Computed values

BAlN<sub>2</sub>(11-20) surface (No. 156), 5.7 Å film by PBE+D4 -> ionization potential 5.1 eV
ordered GeS<sub>0.5</sub>Se<sub>0.5</sub> (No. 11), ultrathin sheet, 1 layer by HSE06@PBE -> theoretical band gap 1.9 eV [experimental value: bulk GeS0.5Se0.5 (alloy, Pnma): band gap = 1.28 eV (optical absorption)]
TiNbO4 (Cmmm), (100) surface, 6.6 Å film by PBEsol -> density of states within about 0.2 eV of the Fermi level 0.453 states/eV per atom
AgLiK<sub>2</sub>S<sub>2</sub> (No. 115) by HSE06@PBE -> theoretical widest gap near the Fermi level 2.443 eV, theoretical gap between filled and empty levels 2.443 eV